Calculations on SrTa8O14 (space group Pbam) with HSE06 yield a computed direct gap Eg^dir of 1.11 eV.
Calculations on orthorhombic perovskite gadolinium orthogallate with harmonic phonons in HSE06 (as a correction to r2SCAN's, with PBEsol's Born charges) yield a HSE06 rms displacement of Ga along one axis at 298 K of 0.06 Å and a HSE06 Ga-projected mean phonon frequency of 239 cm^-1.
With PBEsol, we obtain for NiAs-type IrSb a net magnetization of 0.00 Bohr magnetons per atom.
With G0W0 from HSE06 with spin-orbit coupling, we obtain for In8SbAs7 (space group F-43m) an E_inv (G0W0, negative for inverted bands) of 0.16 eV and a G₀W₀ margin of the topological class of 0.16 eV.
With r2SCAN+rVV10, we obtain for a (010) slab of Ba2Bi3 (space group Immm) an E_vac − EF of 3.67 eV.
With an independent-particle absorption spectrum (r2SCAN, shifted to G0W0's gap), we obtain for Mg4Te3Se (space group Pmn21) (gap: G0W0, wavelength: 589, thickness: 30) a computed absorption onset relative to the band gap of 0.03 eV, an optical constant n at 589 nm of 2.21 and a birefringence at 589 nm of 0.020.
With r²SCAN, we obtain for potassium metatitanate (space group Cmcm) a net magnetization of 0.00 Bohr magnetons per atom.
With the Boltzmann equation for a metal (r2SCAN, scaled by Ziman's formula, with PBEsol's spin-orbit correction), we obtain for ZrReSi (space group P-62m) (spin-orbit: if heavy) a Ziman resistivity ρe-ph at T = 77 K (r²SCAN plus SOC correction, if any) of 6.61 μΩ-cm.
With HSE06, we obtain for CuAu-ordered InAlAs2 (space group P-4m2) an aa component of the lattice thermal conductivity tensor at 300 K (phonon Boltzmann equation, DFT-HSE06) of 28.59 W/(m K), a bb component of the lattice thermal conductivity tensor at 300 K (BTE with HSE06 force constants) of 28.59 W/(m K), a phonon thermal conductivity along c at 300 K from Boltzmann transport calculations with the HSE06 hybrid functional of 21.18 W/(m K), a phonon mean free path at 50% cumulative lattice thermal conductivity at 300 K (BTE, HSE06) of 221.8 nm, a direction-averaged LTC in the isotopically pure limit at 300 K (phonon BTE at the HSE06 level) of 26.19 W/(m K) and a four-phonon scattering fraction for heat-carrying phonons at 300 K (BTE, HSE06) of 13.1 %.
With a photodiode's simulation (drift-diffusion, with HSE06's gap and AMSET on r2SCAN's bands), we obtain for cobalt sulfarsenide (space group P213) a product of 3 dB bandwidth and QE of 0.00 GHz and a QE at 670 nm of 0.00 %.
With HSE06, we obtain for BaSr4Ti5O15 (space group P4/mmm) a mass density of 5.37 g/cc and an energy above the convex hull of competing phases of 3 meV atom⁻¹. In experiments on Ba0.2Sr0.8TiO3 (alloy, cubic perovskite, Pm-3m), the density is 5.317 g/cm³ (ceramic, X-ray (theoretical) density from measured unit cell volume, X-ray diffraction).
With Boltzmann equation in the hybrid HSE06, we obtain for NaTbO2 (space group I41/amd) (temperature: 300) a mean phonon thermal conductivity at 300 K from Boltzmann transport with the HSE06 hybrid functional of 6.58 W/(m K), a LTC in the most thermally resistive direction at 300 K from the phonon Boltzmann equation at the HSE06 level of 6.10 W/(m K), a HSE06 Boltzmann-transport lattice thermal conductivity anisotropy (highest/lowest direction) at 300 K of 1.12, an average fractional linewidth Γ/ω at T = 300 K from the HSE06 phonon BTE of 2.93 % and an off-diagonal share of the lattice thermal conductivity at 300 K in an HSE06 BTE calculation of 5.35 %.
Calculations on Ba4ZnO (space group Cmcm) with r²SCAN yield a mass density of 3.89 g/cc, an energy above the convex hull of competing phases of 53 meV atom⁻¹, a cohesive energy of 3.03 eV per atom and a total DOS at the Fermi energy of 0.57 per eV per atom.
With HSE06, we obtain for defect chalcopyrite manganese thiogallate a computed direct gap Eg^dir of 3.52 eV and a computed band gap in the presence of spin-orbit coupling of 3.51 eV. Experiment gives MnGa2S4 (I-4) a band gap of 3.47 eV (single crystal, in the basal plane, spectroscopic ellipsometry).
With r²SCAN, we obtain for TiRh2 (space group Cmmm) a bulk modulus of 231 GPa.
With r2SCAN, for the best-conducting or the mean polarisation, we obtain for Ba3CuZn3 (space group C2/m) a ħω_p of the lowest plasmon (most conductive polarisation or polarisation average) of 8.98 eV.
With HSE06, we obtain for Nd2PbO (space group I-42d) (remark: 4f levels left out) a computed E_gap of 0.10 eV.
Calculations on a (310) slab of CaAs2 (space group I4122) with r²SCAN (remark: perhaps lowered by a distortion) yield a surface energy per unit area of 0.33 J/m².
Calculations on CdZn4O5 (space group I-4m2) with Boltzmann equation in r2SCAN yield a r2SCAN BTE coherent share of κ_lat at 300 K of 1.49 %, a r2SCAN Boltzmann-transport lattice thermal conductivity anisotropy (highest/lowest direction) at 300 K of 2.23, a smallest principal value of the lattice thermal conductivity tensor at 300 K from the Boltzmann transport equation with r²SCAN of 8.51 W/(m K), a mean ratio of phonon line width to phonon frequency at 300 K (DFT-BTE, r2SCAN) of 0.95 % and a mean phonon thermal conductivity at 300 K calculated with the r2SCAN functional of 15.5 W/(m K).
With PBEsol, we obtain for brownmillerite-type Sr2In2O5 a highest longitudinal piezoelectric stress constant of 0.94 C/m2, a highest longitudinal piezoelectric charge constant of 9.6 pC/N, a g33,max of 61.4 mV m/N, a max. piezoelectric shear coefficient d_shear of 15.1 pC/N, a dh of 0.3 pC/N and a highest piezoelectric coupling k² for thickness-longitudinal vibration of 3.6 %.
With r²SCAN, we obtain for In2AlP3 (space group Imm2) a mass density of 4.06 g/cc, an energy above the convex hull of competing phases of 6 meV atom⁻¹ and a cohesive energy of 3.59 eV per atom.
With r²SCAN, we obtain for Sc10Ge3Te3 (space group P-62m) a mass density of 5.12 g/cc, an energy above the convex hull of competing phases of 57 meV atom⁻¹, a cohesive energy of 4.59 eV per atom and a total DOS at the Fermi energy of 0.53 per eV per atom.
With r²SCAN, we obtain for Pd6Ag3Sb (space group P21/m) a second-highest principal plasma energy divided by the highest of 0.87, a solar absorptance of a flat surface of 36 %, a visible light transmittance of a film 10 nm thick of 26 %, a quasi-static Q_LSPR (−ε1/ε2) at 633 nm of 0.39, an optical reflectance for 633 nm light of 62 % and a reflectance difference between polarizations at 633 nm of 1 points.
Calculations on ZnIn2SnP4 (space group I-42m) with r2SCAN+rVV10 yield a computed E_gap of 1.10 eV.